Computed values

Calculations on TaNb2HfC3 (R3m, no. 160) with MACE-MPA-0 (machine-learned potential) (remark: without LO-TO splitting) yield a top zone-centre optical mode of 627 1/cm. With MACE-MPA-0 (machine-learned potential), we obtain for a 2D sheet of NiClI (isotropic in-plane strain of +2.4%) a strain energy per atom of 6.838 meV per atom and a mean normal membrane stress (tension positive) of 1.064 N/m. With PBE+rVV10L, we obtain for bcc molybdenum (at a pressure of 20 GPa) a theoretical bandgap of 0.0 eV. As measured, Mo (Im-3m) at ambient pressure has a band gap of 0 eV (a metal, no gap). With DFT-PBEsol, we obtain for antiperovskite Co3InN (with the lattice vectors of Co3CdN) a density of states within about 0.2 eV of the Fermi energy of 0.664 states/eV per atom, a spin polarization ratio near the Fermi energy of -30.39 %, a highest spin moment of any atom of 0.861 Bohr magnetons, a Drude plasma energy ħω_p averaged over directions of 3.370 eV and a ⟨ρλ⟩ (orientational average) of 12.49 10⁻¹⁶ Ω m². Calculations on HgCd2Zn2S5 (R3m) (+1% biaxial strain in the (0001) plane) with DFT-PBEsol yield a cell volume per atom of 23 Å3/atom. Calculations on SiC (P3m1) (+3% uniaxial strain along [0001]) with GW (G0W0 from PBE) yield a theoretical bandgap of 2.5 eV. As measured, unstrained SiC (6H, P63mc) has a band gap of 3.0 eV (indirect). Calculations on a 2D sheet of tungsten diselenide (WSe2) (with the lattice vectors of WS2) with HSE06@PBE yield an E_vac − E_CBM of 3.2 eV. Calculations on Ag3Cu3AlSn (Pm, no. 6) with DFT-PBE yield a density of states within about 0.2 eV of the Fermi energy of 0.289 states/eV per atom. With DFT-PBE, we obtain for a 2D sheet of WMoSe4 (isotropic in-plane strain of -0.8%) an E_vac − E_CBM of 3.7 eV. With DFT-PBE, we obtain for AgCaAlAs2 (Pmmm, no. 47) a theoretical density of 3.887 g/cc, an average distance from each atom to its closest neighbor of 2.728 angstrom, a lattice parameter along the a axis of 3.931 angstrom, a b of 4.908 angstrom, a lattice parameter c of 7.191 angstrom and a mean distance between the silver site and the 4 closest atoms of 2.717 angstrom. Calculations on Ge3Si (R-3m, no. 166) with DFT-PBE (remark: doubtful: the gap is so narrow that the bands may be inverted) yield a harmonic average of the effective mass of holes over crystal directions of 0.053 m_0. Calculations on Li2PbWO6 (P4/m, no. 83) (with the lattice vectors of Li2GeWO6) with DFT-HSE06 yield a theoretical bandgap of 2.4 eV. Calculations on SrCoV3O8 (R-3m, no. 166) with DFT-r2SCAN yield a highest spin moment of any atom of 2.630 Bohr magnetons. Calculations on wurtzite cadmium telluride (+1.5% [1-100] uniaxial strain) with r²SCAN0 yield a theoretical minimum direct energy gap of 2.567 eV. As measured, CdTe (P63mc) has a band gap of 1.47 eV (film, UV-Vis absorption). Calculations on Hf2Zr3O10 (I4/mmm, no. 139) with DFT-PBE yield a minimum optical phonon frequency ω_min at the Γ point (imaginary modes negative) of 41.15 1/cm. Calculations on LaBiO3 (R3c, no. 161) (-1% [0001] uniaxial strain) with SevenNet-l3i5+D3(BJ) (machine-learned potential) yield a strain energy per atom of 0.221 meV per atom and a uniaxial normal stress (compression negative) of -0.424 GPa.